- B1 H4 K1 [P4_2/nmc, no. 137]: PBEsol volume 11.7 Å³/atom; vs expt.: volume 12.01 Å³/atom (diffraction)
- tetragonal AgInSe2, Na_Ag, 1 out of 8: GW (G0W0 from r2SCAN) calculated widest gap near the Fermi level 0.647 eV, calculated gap between filled and empty levels 0.647 eV; vs expt.: undoped AgInSe2 (I-42d): band gap 1.18 eV
- B2 Ge1 La3 Rh9 [P-3m1, no. 164]: PBEsol density of states within about 0.4 eV of the Fermi level 0.556 states/eV per atom, shear modulus (Hill average) 33.98 GPa, Young's modulus (Hill average) 95.43 GPa, elastic constant C11 215.9 GPa, elastic constant C12 133.4 GPa, elastic constant C13 154.4 GPa
- Hf2 S1 Se5 Ta1, two-dimensional crystal: HSE06 density of states within about 0.4 eV of the Fermi level 0.278 states/eV per atom
- Sr-Ir-In compound SrIr2In2 [P4/nmm, no. 129], (100) slab, 6.7 Å slab: r2SCAN+rVV10 work function 3.75 eV
- Mo-Ru-Ni compound MoRu2Ni [Imm2, no. 44]: HISS+SOC calculated band gap 0.00 eV
- Ba-Sr-Pd compound BaSr2Pd2 [Cmc2_1, no. 36]: HSE06 calculated band gap 0.00 eV
- CaTiIr2Ge (calcium titanium iridium germanide) [I-4m2, no. 119]: LDA (remark: doubtful: it includes the strain energy of another functional's geometry) formation energy -0.68 eV/atom
- Mg4Pt2GaGe (magnesium platinum gallium germanide) [P-6m2, no. 187], (11-20) slab, 4.4 Å slab: HSE06 calculated band gap 0.00 eV
- ZrSSe, sheet: BLYP (remark: doubtful) electron affinity 4.76 eV
- Ag2MnAlS4 (silver manganese aluminum sulfide) [I-4, no. 82], V_Ag^{×} (site 2 of 2), calculated in a cell of 32 atoms: MS-PBEl spin polarisation near the Fermi level 90.98 %, net spin moment of the cell 15 μB, largest spin moment on one atom 3.979 μB
- Zn4SnSiGe2P8 [Cm]: PET-OMAD-S (machine-learned potential) shear modulus (Hill average) 36.67 GPa, Young's modulus (Hill average) 94.46 GPa, highest zone-centre vibration of the computed cell 479.1 cm⁻¹, energy of mixing from Zn2SiGeP4 and Zn2SnGeP4 in the Pm structure 1.864 meV/atom, Poisson's ratio (Hill average) 0.288, longitudinal speed of sound in a polycrystal 5.465 km/s